Simulation summary

SevenNet-0 (machine-learned potential) run on La2ScAlO6 in R-3 finished: cell volume per atom = 12.3 Å³ per atom
r²SCAN run on VFe5Al4 in P4/mmm finished: cell volume per atom = 11.7 Å³ per atom
PBEsol run on Sn2HgC3N6 in C2/m finished: cell volume per atom = 16.2 Å³ per atom
PET-OMat-S (machine-learned potential) run on HgVF6 in R-3 finished: cell volume per atom = 15.7 Å³ per atom
HSE06 run on Zn2HgSSe2 in Cmc21 finished: cell volume per atom = 24.0 Å³ per atom
PBEsol run on Cs2RbAsF6 in Fm-3m, -1.2% biaxial strain in the (110) plane finished: cell volume per atom = 20.5 Å³ per atom
SevenNet-0 (machine-learned potential) run on tetragonal dichromium boride, +2% uniaxial strain along [001] finished: cell volume per atom = 9.4 Å³ per atom; vs experiment: unstrained Cr2B (I4/mcm): volume = 9.67 Å³/atom (diffraction)
r²SCAN run on Pt2Al3 in P-3m1 finished: cell volume per atom = 16.0 Å³ per atom
r²SCAN run on GeSc2Te4 in I-4 finished: cell volume per atom = 37.5 Å³ per atom
SevenNet-l3i5 (machine-learned potential) run on Co3Ga in Pm-3m, -1% biaxial strain in the (001) plane finished: cell volume per atom = 11.5 Å³ per atom
PBEsol run on PbSnTe2 in P4/mmm finished: cell volume per atom = 32.3 Å³ per atom
PET-OMat-S (machine-learned potential) run on AuSn2Sb3 in Cm, Cm order finished: cell volume per atom = 35.2 Å³ per atom